Calculated properties

ScSn2 [I41/amd] by r²SCAN => lattice constant a 4.240 Å, lattice constant c 31.440 Å [measured: a = 4.233, c = 31.039 Å (293 K)]
InGaZnO<sub>4</sub> in the R3m structure with 25% Nb occupancy of the Zn positions (dopant density 3.1×10²¹ cm⁻³), crystal with Ga and Zn in separate layers, periodic array of neutral dopants, at the undoped r2SCAN lattice, no spin-orbit coupling by LAK on r²SCAN geometries (remark: not checked against measurements) => dopant scattering potential for electrons (rms matrix element times cell volume, between states 1.12 Å⁻¹ apart and 2.69 eV from the band edge) 20 eV Å³
cubic molybdenum (Mo) [Im-3m, no. 229], randomly distributed B interstitials, 3.0 per 100 lattice sites, atoms at rest, averaged over directions by LDA + Kubo-Greenwood on PBEsol geometries (remark: not checked against measurements) => residual resistivity 16.1 μΩ cm, residual resistivity per defect concentration 5.4 μΩ cm per % of sites
amorphous InGaZnO4 (cooled at 3 K/ps), In atom (neighbours O at 2.10, 2.15, 2.23, 2.32 and 2.50 Å; H at 1.77 Å; nearest metal Zn at 2.78 Å; 1.77 Å from the defect) at an O vacancy holding one H (charge -1; as H on metal; the missing O was bonded to 2 In and 1 Ga; nearest metals Ga at 1.7 Å, In at 1.8 Å, In at 2.2 Å, Ga at 3.3 Å and Zn at 3.5 Å) by r²SCAN ΔSCF (remark: not checked against measurements; a learned potential made the glass; it may ionize in a larger cell; metals trap two of the electrons, and in HSE06 such forms are almost never as stable as charge +1; without the cell's charged background, about 0.2 eV higher per unit of positive charge) => core-level In 3d binding-energy shift (relative to its element's mean in the defect-free film) -0.29 eV